First-principles data

Within DFT-r2SCAN, MgNb2Ni3 in P4/mmm (+0.8% equibiaxial strain in (001)) is found to have a cell length a of 2.788 angstrom, a lattice constant c of 10.81 angstrom, a ρ_calc of 7.635 g/cc, a mean nearest-neighbour distance of 2.660 angstrom, a minimum distance from Ni to its nearest neighbors of 2.641 angstrom and a longest Ni bond length in the first coordination shell of 2.788 angstrom.
ZrRhNiCu in Pmmm was studied in DFT-r2SCAN, where its cell length a equals 3.610 angstrom, its lattice constant b equals 3.897 angstrom, its lattice constant c equals 3.985 angstrom, its ρ_calc equals 9.371 g/cc, its mean nearest-neighbour distance equals 2.656 angstrom and its minimum distance from Rh to its nearest neighbors equals 2.656 angstrom.
CuAlO2 in C2/m was studied in DFT-HSE06, where its cell length a equals 2.856 angstrom, its lattice constant c equals 16.96 angstrom, its ρ_calc equals 5.095 g/cc, its mean nearest-neighbour distance equals 1.877 angstrom and its average distance from Al to its 6 nearest neighbors equals 1.908 angstrom. Experimentally, CuAlO2 (rhombohedral, R-3m) has a density of 5.104 g/cm³ (X-ray).
Within DFT-HSE06, La4Y2O9 in P-3m1 is found to have a cell length a of 3.834 angstrom, a lattice constant c of 18.13 angstrom, a ρ_calc of 6.314 g/cc and a mean nearest-neighbour distance of 2.362 angstrom.
Y2In in P63/mmc (uniaxially strained by +1.2% along [1-100]) was studied in DFT-r2SCAN, where its cell length a equals 5.430 angstrom, its lattice constant c equals 6.769 angstrom, its ρ_calc equals 5.679 g/cc, its mean nearest-neighbour distance equals 3.204 angstrom, its minimum distance from Y to its nearest neighbors equals 3.113 angstrom and its longest Y bond length in the first coordination shell equals 3.604 angstrom. In experiments on unstrained Y2In (P63/mmc), a = 5.37, c = 6.79 Å (diffraction).
Within DFT-r2SCAN, Cu2CdHfSe2Te2 in Fmm2 (-0.5% equibiaxial strain in (001)) is found to have a cell length a of 8.475 angstrom, a lattice constant b of 8.534 angstrom, a lattice constant c of 11.94 angstrom, a ρ_calc of 6.393 g/cc, a mean nearest-neighbour distance of 2.522 angstrom and a minimum distance from Hf to its nearest neighbors of 2.536 angstrom.
Within DFT-r2SCAN, LaYInZn in F-43m is found to have a cell length a of 7.560 angstrom, a ρ_calc of 6.272 g/cc and a mean nearest-neighbour distance of 3.274 angstrom.
Within DFT-HSE06, Cu2CdSiS2Te2 in Fmm2 is found to have a cell length a of 8.179 angstrom, a lattice constant b of 8.335 angstrom, a lattice constant c of 11.10 angstrom, a ρ_calc of 5.153 g/cc, a mean nearest-neighbour distance of 2.361 angstrom and an average distance from Cu to its 4 nearest neighbors of 2.479 angstrom.